DFT results

Zn3MgO4 (space group P3m1), uniaxial ε_[0001] = +4.5%, ε_⊥ = 0
functional: WC
theoretical smallest direct gap: 0.965 eV
lab value: Mg0.25Zn0.75O (alloy, wurtzite, P63mc): band gap = 3.8 eV (film, 300 K, optical absorption)

AuCsTe (space group Pmma), (001) plane strained biaxially by -2.4%
functional: PBEsol
theoretical smallest direct gap: 1.064 eV

Zn2MgCd3O6 (space group P31m), uniaxial strain ε = +0.5% along [11-20]
functional: PBE0@PBE
theoretical smallest direct gap: 2.471 eV

Al2Mg3N4 (space group C2/c), uniaxial strain ε = +3% along [001]
functional: vdW-DF
theoretical smallest direct gap: 2.780 eV

Ga8P5As3 (space group Pm), (100) plane strained biaxially by +1.5%
functional: HSE06@PBE
theoretical smallest direct gap: 1.506 eV

InAl3N4 (space group Cm), -0.5% uniaxial strain along [001]
functional: HSE06@PBE
theoretical smallest direct gap: 3.505 eV

Ag3PS3 (space group R3c)
functional: PBE
theoretical smallest direct gap: 1.776 eV

SnSi7Ge8 (space group Cm), (100) plane strained biaxially by +1.2%
functional: LDA
theoretical smallest direct gap: 0.257 eV

B2PN (space group P-4m2), (001) plane strained biaxially by -2.4%
functional: HSE06
theoretical smallest direct gap: 1.392 eV

alpha-silicon nitride, uniaxial strain ε = -0.5% along [11-20]
functional: PBEsol
theoretical smallest direct gap: 4.623 eV
lab value: unstrained Si3N4 (P31c): optical gap = 5.6 eV (powder, diffuse reflectance edge)

TiNBr (titanium nitride bromide), sheet
functional: HSE06
theoretical smallest direct gap: 1.552 eV

HgCd2Mg2S5 (space group R3m), uniaxial strain ε = -2.25% along [0001]
functional: PBEsol
theoretical smallest direct gap: 0.854 eV